Simulation summary

cubic WO3, +1.6% [001] uniaxial strain / SevenNet-l3i5 (machine-learned potential) / lowest optical phonon frequency at Γ (imaginary shown as negative): -229.5 1/cm
Cu2O (space group Pn-3m) / revPBE+D3 / lowest optical phonon frequency at Γ (imaginary shown as negative): -38.37 1/cm
ordered P2Se0.5S2.5 (space group Cm), P = 2 GPa / PBE+D3(BJ) (remark: doubtful) / lowest optical phonon frequency at Γ (imaginary shown as negative): 76.91 1/cm
zinc-blende GaSb, uniaxial ε_[111] = +3%, ε_⊥ = 0 / LDA / lowest optical phonon frequency at Γ (imaginary shown as negative): 213.9 1/cm
Ti4Fe2O (space group C2/m) / PET-OMAD-S (machine-learned potential) / lowest optical phonon frequency at Γ (imaginary shown as negative): 79.35 1/cm
Cd1 Hf2 (space group I4/mmm) / GGA-PBE / lowest optical phonon frequency at Γ (imaginary shown as negative): 82.09 1/cm
FePtPdNi (space group Pmmm) / PET-OMat-S (machine-learned potential) / lowest optical phonon frequency at Γ (imaginary shown as negative): 113.8 1/cm
Ta1 Te2 V1 (space group R-3m) / SevenNet-l3i5 (machine-learned potential) (remark: doubtful: it relaxed to a cell whose proportions differ from the given one's by over 8%) / lowest optical phonon frequency at Γ (imaginary shown as negative): 86.71 1/cm
Ga1 In1 O6 Y2 (space group P-6m2) / SevenNet-0 (machine-learned potential) / lowest optical phonon frequency at Γ (imaginary shown as negative): 65.79 1/cm
4H-SiC, +2% [0001] uniaxial strain / GGA-PBE / lowest optical phonon frequency at Γ (imaginary shown as negative): 190.0 1/cm / mean electronic dielectric constant ε_∞: 7.189 / directionally averaged long-wavelength refractive index: 2.681 / birefringence Δn (n_e − n_o): 0.088; vs experimental value: SiC (4-layer polytype, P63mc): size of the birefringence 0.0543 (doped, at 584 nm, interference fringes in a prism); unstrained SiC (4H, P63mc): electronic permittivity 6.56 (in the basal plane), refractive index 2.7
Mn1 Pd2 Zn1 (space group Pmmm) / PET-OMat-S (machine-learned potential) / lowest optical phonon frequency at Γ (imaginary shown as negative): 109.8 1/cm
Al1 In1 N3 Y1 (space group P3m1) / r²SCAN+rVV10 / lowest optical phonon frequency at Γ (imaginary shown as negative): 110.5 1/cm
Al1 As1 B2 P2 (space group P3m1), uniaxial ε_[0001] = +2.4%, ε_⊥ = 0 / PBE+D3 / lowest optical phonon frequency at Γ (imaginary shown as negative): 108.5 1/cm
Ni1 Pd1 Pt2 Si4 (space group Pm) / MACE-MPA-0 (machine-learned potential) / lowest optical phonon frequency at Γ (imaginary shown as negative): 62.64 1/cm
ordered Mg0.75Zn0.25O (space group Pm-3m), (001)-plane biaxial strain: +2% / LDA (remark: doubtful) / lowest optical phonon frequency at Γ (imaginary shown as negative): 171.2 1/cm
S8 Sn3 Zr1 (space group R-3m) / PET-OMat-S (machine-learned potential) / lowest optical phonon frequency at Γ (imaginary shown as negative): 20.05 1/cm
Nb2 W1 (space group P-3m1), (0001)-plane biaxial strain: -0.5% / PET-OMAD-S (machine-learned potential) / lowest optical phonon frequency at Γ (imaginary shown as negative): 129.9 1/cm
Mo3 Ta1 (space group Pm-3m) / GGA-PBE / lowest optical phonon frequency at Γ (imaginary shown as negative): 98.76 1/cm
Al2 O9 Sc3 Y1 (space group P3m1) / MACE-MPA-0 (machine-learned potential) / lowest optical phonon frequency at Γ (imaginary shown as negative): -224.2 1/cm
MgZn2O3 (space group P-3m1), +1.5% biaxial strain in the (0001) plane / GGA-PBEsol / lowest optical phonon frequency at Γ (imaginary shown as negative): 113.4 1/cm / mean electronic dielectric constant ε_∞: 4.540
Ge1 S1 Se1 (space group P3m1) / PET-OMat-S+D3(BJ) (machine-learned potential) / lowest optical phonon frequency at Γ (imaginary shown as negative): 136.8 1/cm
Co1 Ir1 Ru1 W1 (space group Pmmm), -1.5% [100] uniaxial strain / MACE-MPA-0 (machine-learned potential) / lowest optical phonon frequency at Γ (imaginary shown as negative): 114.4 1/cm
Nb1 Ru1 Sb1 (space group F-43m), in the NbCoSb lattice / r²SCAN / lowest optical phonon frequency at Γ (imaginary shown as negative): 231.0 1/cm
Pb3SnO (space group Pm-3m) / GGA-PBE / lowest optical phonon frequency at Γ (imaginary shown as negative): 11.19 1/cm